Computed values

HSE06+D3(BJ) predicts that tetradymite-type Sb2SeTe2 [R-3m] (remark: doubtful: the gap is so narrow that the bands may be crossed or inverted) has a computed band gap of 0.06 eV. As measured, it has a band gap of 0.34 eV (296 K, optical transmission).
SevenNet-0 (machine-learned potential) predicts that Ba2ZnSn [Fm-3m, no. 225] has a volume of 37.2 Å³/atom.